Simulation summary

Formula  Space group  Case  experiment  Method  Remark  Result
stannite copper cadmium germanium selenide  I-42m  (100) surface plane, 8.6 Å film  -  r2SCAN meta-GGA  doubtful: it includes the strain energy of another functional's geometry  surface energy per unit area 0.7 J m⁻²
rock-salt yttrium antimonide  Fm-3m  -  a = 6.165 Å (single crystal, 293 K, single-crystal X-ray diffraction), density 5.97 g/cm³ (298 K)  DFT (PBE)  -  a-axis lattice constant 6.205 angstrom; mass per unit volume 5.858 g/cm^3; average nearest-neighbour interatomic distance 3.102 angstrom; minimum interatomic distance 3.102 angstrom
ordered Ta0.5Nb0.5Te2  P-6m2  point defect Vac_Ta^{×}, 24-atom cell, from the pure elements  -  PBE+D3(BJ)  -  defect formation energy 2.1 eV
MgZn2S2Se  I-4m2  (100) surface, 8.0 Å film  -  GLLB-SC  -  calculated bandgap energy 4.1 eV
CNNbZr  P4/mmm  (110) surface plane, 6.7 Å film  -  DFT (PBEsol)  -  average nearest-neighbour interatomic distance 2.183 angstrom; film thickness (nucleus to nucleus) 4.619 angstrom; minimum interatomic distance 2.074 angstrom
S10Sn3Ti2  C2/m  -  -  vdW-DF-cx  doubtful: it includes the strain energy of another functional's geometry  formation enthalpy -0.9 eV per atom
L10 CoPt  P4/mmm  (110) surface, 7.6 Å film  -  PET-OMat-S (machine-learned potential)  -  surface energy per unit area 2.2 J m⁻²
SrHfO3  Pnma  (100) surface, 8.7 Å film  SrHfO3 (Pnma): band gap 6.1 eV (film, spectroscopic ellipsometry)  r2SCAN+D3(BJ)-ATM  -  calculated lowest direct bandgap 4.126 eV
wurtzite AlN  P63mc  neutral Al vacancy, 36-atom cell  undoped AlN (wurtzite, P63mc): band gap 6.2 eV (298 K)  DFT (PBE)  -  calculated width of the largest electronic gap close to EF 3.252 eV; calculated ε(lowest unoccupied) − ε(highest occupied) 0.424 eV
ClCu3S3Te  R3m  point defect Vac_Cu^{×}, 32-atom cell, from the pure elements  -  PET-OMat-S+D3(BJ) (machine-learned potential)  -  defect formation energy 0.4 eV
TiSi (titanium monosilicide)  Cmmm  (010) surface plane, 4.1 Å film  -  WC  doubtful: it includes the strain energy of another functional's geometry  surface energy per unit area 1.2 J m⁻²
In2AlP3  P-3m1  -  -  vdW-DF-cx  -  mean density of states in a window of roughly ±0.4 eV centred on EF 0.409 states/eV per atom
Ag2Ni3Sn2  C2/m  (001) surface plane, 10.2 Å film  -  DFT (PBE)  -  surface energy per unit area 1.0 J m⁻²
HfTiMo2Si4  C2/m  (100) surface, 12.5 Å film  -  DFT (PBEsol)  -  electron work function 4.0 eV
HfOS (hafnium oxysulfide)  P2_13  -  -  DFT (PBE)  -  calculated lowest direct bandgap 3.563 eV
Cr (chromium)  -  (001) surface slab, about 10 Å thick, with Fe for the outermost Cr  -  r2SCAN meta-GGA  doubtful  mean density of states in a window of roughly ±0.2 eV centred on EF 0.754 states/eV per atom; spin polarisation in the vicinity of the Fermi level -17.02 %; maximum local spin moment 2.743 Bohr magnetons
epsilon-hafnium dihydride  I4/mmm  (100) surface plane, 6.9 Å film  -  r2SCAN meta-GGA  -  calculated bandgap energy 0.0 eV
thortveitite-type indium germanate  C2/m  (110) surface plane, 10.6 Å film  -  PET-OMat-S (machine-learned potential)  -  surface energy per unit area 0.8 J m⁻²
OsPZr  P31m  point defect Se_P (next to 6 Os and 3 Zr), 1 in 9  -  r2SCAN meta-GGA  doubtful: the average over energy may be far from the value at the Fermi level itself, and can even change the other way  mean density of states in a window of roughly ±0.4 eV centred on EF 0.424 states/eV per atom
ordered LiTa0.5Nb0.5O3  R3  point defect Li_Nb^{×}, 40-atom cell  -  DFT (PBE)  -  mean outward NN displacement Δr around the defect 0.116 angstrom; largest atomic shift in the host crystal 0.263 angstrom
TiWO5  Pmn21  (100) surface, 3.8 Å film  -  DFT (PBEsol)  -  CBM depth below vacuum 4.3 eV
In4AlGaN6  Cm  -  -  optB86b-vdW  doubtful: it includes the strain energy of another functional's geometry  formation enthalpy -0.4 eV per atom
rutile titanium dioxide  P4_2/mnm  -  electronic permittivity 7 (rutile), refractive index 2.903 (rutile, at 589 nm, higher of two principal indices)  DFT (PBE)  -  average high-frequency dielectric constant 7.924; long-wavelength refractive index n∞ averaged over polarisation directions 2.815
AgKO2  Cmcm  point defect Sr_K, 12.5% Sr  -  RPBE  doubtful: the moment doesn't fit the electron count, so bands are partly filled on this k-mesh  net spin magnetization integrated over the cell 0.687 Bohr magnetons; maximum local spin moment 0.127 Bohr magnetons